Formula	Space group	Case	experiment	Functional	Remark	Result
NbIr7	Fm-3m	-	-	r²SCAN+SOC	-	volume 14.5 Å³/atom
Sr2CaMoO6	C2/m	-	Sr2CaMoO6 (P21/c): volume 13.79 Å³/atom (diffraction)	GGA-PBEsol	-	volume 13.6 Å³/atom
HfZrN2O	I4mm	at 12 GPa	-	MS0	-	volume 16.3 Å³/atom
MgB2SeS3	Cm	+0.75% biaxial strain in the (100) plane	-	GGA-PBEsol	-	calculated band gap 1.70 eV
MgHg2S3	Cc	+3.6% strain along [010], no Poisson relaxation	-	GGA-PBEsol	-	energy relative to the unstrained cell 8.293 meV/atom; uniaxial stress, positive in tension 2.992 GPa
Y3As2Se	C2/m	-	-	HSE12s	-	calculated band gap 0.00 eV
Sb4Se4BrCl3	P3m1	-3.6% uniaxial strain along [1-100]	-	GW (G₀W₀@r²SCAN)	-	calculated band gap 1.67 eV
β1-Cu3Al	Fm-3m	ε_[111] = +0.75%, uniaxial	-	PET-OMat-S (machine-learned potential)	-	energy relative to the unstrained cell 0.507 meV/atom; uniaxial stress, positive in tension 1.755 GPa
K2PbSb2	Ibam	-	-	r²SCAN	-	volume 42.0 Å³/atom
IrNi5	Cmmm	-2.25% (010) biaxial strain	-	GGA-PBEsol	-	density of states within about 0.2 eV of the Fermi level 1.704 states/eV per atom; spin polarisation near the Fermi level -27.18 %; largest spin moment on one atom 0.575 μB; energy relative to the unstrained cell 11.94 meV/atom; mean in-plane stress, positive in tension -7.952 GPa
Ba4InGa5Si2	Imm2	-	-	PET-OMat-S (machine-learned potential)	doubtful: the cell and its end members may not have kept one structure	energy of mixing from Ba2Ga3Si and Ba2In3Si in the P-6m2 structure 7.577 meV/atom
Ni2Ge	P63/mmc	+1% biaxial strain in the (0001) plane	-	r²SCAN	without LO-TO splitting	highest zone-center phonon frequency 281 cm-1